Ag2BaSe2 (I4/mmm, No. 139) was studied in DFT-PBE, where its theoretical band gap equals 0.75 eV.
Within DFT-PBEsol, Ni6CoMn (C2/m, No. 12) is found to have a theoretical band gap of 0.00 eV.
Within DFT (LDA), Ru5CoLu2B4 (Cmmm, No. 65) (+2% biaxial strain in the (010) plane) is found to have a density of states within about 0.4 eV of the Fermi level of 0.682 states/eV per atom.
Within DFT-PBEsol, rock-salt InAs (Fm-3m) is found to have a density of states within about 0.2 eV of the Fermi level of 0.564 states/eV per atom and a mean Fermi velocity of 8.608 10⁵ m/s.
B1 silver monochloride was studied in DFT-PBEsol, where its mean electronic relative permittivity equals 5.474, its long-wavelength refractive index (mean over directions) equals 2.340 and its birefringence (extraordinary less ordinary index) equals 0.000. In the lab, it shows an electronic permittivity of 4 (square of refractive index) and a refractive index of 2.01 (at 2000 nm).
Within SevenNet-0 (machine-learned potential), MnCdSSe (R3m, No. 160) (-1% biaxial strain in the (0001) plane) is found to have an energy relative to the unstrained cell of 1.612 meV/atom and a mean in-plane stress, positive in tension of -1.242 GPa.
alpha-aluminum trifluoride (R-3c, No. 167) was studied in DFT-PBEsol, where its lattice constant a equals 4.946 Å, its lattice constant c equals 12.51 Å, its density equals 3.157 g/cm³, its mean distance to the nearest neighbour equals 1.808 Å, its shortest distance from Al to its first shell of neighbours equals 1.808 Å and its longest distance from Al to its first shell of neighbours equals 1.808 Å. Measurements on it find a = 4.931, c = 12.446 Å (diffraction) and a density of 3.07 g/cm³ (288 to 298 K).
SnPBr (P3m1, No. 156) (at 1 GPa) was studied in r²SCAN+rVV10, where its lattice constant a equals 3.857 Å, its lattice constant c equals 6.039 Å, its density equals 4.901 g/cm³, its mean distance to the nearest neighbour equals 2.674 Å, its shortest distance from P to its first shell of neighbours equals 2.513 Å and its longest distance from P to its first shell of neighbours equals 2.513 Å.
Within DFT (LDA), Sc3CoC4 (Immm) is found to have a formation energy of -0.60 eV/atom.
Within DFT-PBE, ordered Cd0.2Zn0.8S0.2Se0.8 (R3m, No. 160) is found to have a volume of 24.0 Å³/atom.
Within DFT-r2SCAN, AlIn2P2Sb (P3m1, No. 156) is found to have a density of states within about 0.2 eV of the Fermi level of 0.017 states/eV per atom.
Within DFT-r2SCAN, Ge3As4 (P63/m, No. 176) (remark: doubtful) is found to have a density of states within about 0.4 eV of the Fermi level of 0.224 states/eV per atom.
Within DFT-PBEsol, NbTaO5 (Pm, No. 6) (+1.5% biaxial strain in the (001) plane, other dimensions held) is found to have an energy relative to the unstrained cell of 9.858 meV/atom and a mean in-plane stress, positive in tension of 7.880 GPa.
Li2CsCl3 (Cmcm, No. 63) was studied in DFT-PBEsol, where its theoretical smallest direct gap equals 5.471 eV.
Within B3LYP, β-copper monochloride is found to have a theoretical smallest direct gap of 2.114 eV. Experimentally, CuCl (F-43m) has a band gap of 3.4 eV (0 K).
Within DFT-r2SCAN, a 2D sheet of gallium monotelluride (GaTe) is found to have an ionization potential of 5.18 eV.